2H-MoSe2 (P63/mmc); DFT-PBE; G_iso 15.0 GPa; isotropic Young's modulus 36.3 GPa; ν (polycrystalline) 0.210; stiffness matrix element C11 144 GPa; stiffness matrix element C12 33.2 GPa; stiffness matrix element C13 0.7 GPa [experimental value: C11 = 191 GPa (single crystal, micro-Brillouin light scattering), C12 = 49 GPa (single crystal, micro-Brillouin light scattering)]
thortveitite-type Mn2P2O7; B3LYP (remark: in its own antiferromagnetic order); net spin moment 0.00 μ_B/atom
cesium gadolinium cadmium selenide CsGdCdSe3 (Cmcm); revPBE+D3; V/N 31.1 A^3/atom [experimental value: volume = 31.48 Å³/atom (153 K, diffraction)]
lanthanum boride LaB6 (Pm-3m); DFT-PBE; cell length a 4.155 angstrom [experimental value: a = 4.16 Å (CaB6 type (D21))]
rock-salt YbS; DFT-PBE (remark: without LO-TO splitting); highest phonon wavenumber at q = 0 (without LO–TO splitting) 215 1/cm [experimental value: zone-centre TO phonon = 199 cm⁻¹ (IR)]
half-Heusler ZrCoSb; r2SCAN+rVV10; stiffness matrix element C33 301 GPa; stiffness matrix element C44 74.6 GPa; stiffness matrix element C66 74.6 GPa
cubic SrTiO3 (Pm-3m); DFT-r2SCAN; V/N 11.9 A^3/atom [experimental value: volume = 11.85 Å³/atom (diffraction)]
zinc-blende CdTe (F-43m); HSEsol; calculated minimum direct band gap 1.51 eV [experimental value: band gap = 1.56 eV (zincblende, 300 K)]
Rb3Sb2Br9 (P-3m1); MS2; calculated minimum direct band gap 2.00 eV [experimental value: optical gap = 2.48 eV (at an unstated temperature)]
cadmium ferrite (CdFe2O4); r2SCAN+D4; spin moment of iron 3.90 μ_B
rubidium copper vanadium sulfide Rb2CuVS4 (Fddd), geometry: r2SCAN-rVV10; TASK; calculated E_gap 1.66 eV
hexagonal close-packed Ru; DFT-PBEsol; cell length a 2.691 angstrom; c lattice constant 4.248 angstrom [experimental value: a = 2.704, c = 4.278 Å (powder, X-ray diffraction)]
K2Mn(SO4)2·2H2O (P-1); optB88-vdW (remark: in its own antiferromagnetic order); net spin moment 0.00 μ_B/atom
colquiriite LiCaAlF6; SCAN; calculated minimum direct band gap 8.81 eV [experimental value: optical gap = 10.7 eV (optical absorption edge)]
B2 MgAg (Pm-3m); OFR2; bulk modulus 75 GPa [experimental value: bulk modulus = 65.5 GPa (beta', single crystal, 300 K, from single-crystal elastic constants)]
ZnB12O14(OH)10 (P2_1/c), geometry: r2SCAN-rVV10; DD-RSH-CAM with spin-orbit coupling; calculated minimum direct band gap 11.12 eV
yttrium gallium oxide Y3Ga5O12 (Ia-3d); PBE0; bulk modulus 174 GPa [experimental value: bulk modulus = 175 GPa (garnet, single crystal, from measured elastic constants, Brillouin scattering)]
perovskite HoCoO3; revPBE+D3; cell length a 5.470 angstrom; unit-cell parameter b 7.338 angstrom; c lattice constant 5.088 angstrom [experimental value: a = 5.416, b = 7.375, c = 5.144 Å (diffraction, on the paper's own axes)]
cubic AlN (F-43m); r2SCAN+D4; E_f -1.66 eV per atom [experimental value: AlN (P63mc): formation enthalpy = -318 kJ/mol (298 K, Kubaschewski thermochemical tables)]
KBaB5O9 (P2_1/c); PBE0; cell length a 6.690 angstrom; unit-cell parameter b 14.586 angstrom; c lattice constant 8.584 angstrom; β angle 104.54 degrees
CeRu2Si2 (I4/mmm); PBE0 (remark: in its own antiferromagnetic order); net spin moment 0.00 μ_B/atom
europium bismuth tungsten oxide EuBiW2O9 (Pnma); revPBE+D3; calculated E_gap 0.00 eV
GdPd (Cmcm); DFT-PBEsol; E_f -0.85 eV per atom [experimental value: formation enthalpy = -165.2 kJ/mol (powder, direct synthesis calorimetry)]
beryllonite (NaBePO4); DFT-HSE06; electronic contribution to the dielectric constant 2.38
spinel Na2MoO4; HSE06+D3; V/N 12.9 A^3/atom [experimental value: volume = 13.50 Å³/atom (298 K, diffraction)]
Li2B4O7 (I4_1cd); DFT-HSE06; V/N 9.3 A^3/atom [experimental value: volume = 8.85 Å³/atom (diffraction)]
BaCuTeF (P4/nmm); r2SCAN0; V/N 23.0 A^3/atom
Ni-Ti-Sn compound Ni2TiSn (Fm-3m); revPBE; cell length a 6.162 angstrom [experimental value: a = 6.09 Å (L2_1)]
ferroelectric NaNO2; PBE0; G_iso 12.7 GPa; isotropic Young's modulus 32.8 GPa; ν (polycrystalline) 0.292; stiffness matrix element C11 32.0 GPa; stiffness matrix element C12 18.1 GPa; stiffness matrix element C13 12.2 GPa
ytterbium nickel phosphide Yb2Ni12P7 (P-6); PBE0; E_f -0.71 eV per atom
Ba (Im-3m); B3LYP; G_iso 5.05 GPa; isotropic Young's modulus 12.7 GPa; ν (polycrystalline) 0.254; stiffness matrix element C11 11.0 GPa; stiffness matrix element C12 7.4 GPa; stiffness matrix element C13 7.4 GPa [experimental value: shear modulus = 5 GPa, Young's modulus = 12.4 GPa (bcc), Poisson's ratio = 0.28 (A2, 298 K), C11 = 12.6 GPa (single crystal), C12 = 8 GPa (single crystal)]
Os (P63/mmc); AM05; stiffness matrix element C33 913 GPa; stiffness matrix element C44 282 GPa; stiffness matrix element C66 282 GPa [experimental value: C33 = 819.9 GPa (single crystal, 300 K), C44 = 259.2 GPa (single crystal, 300 K), C66 = 268 GPa (single crystal)]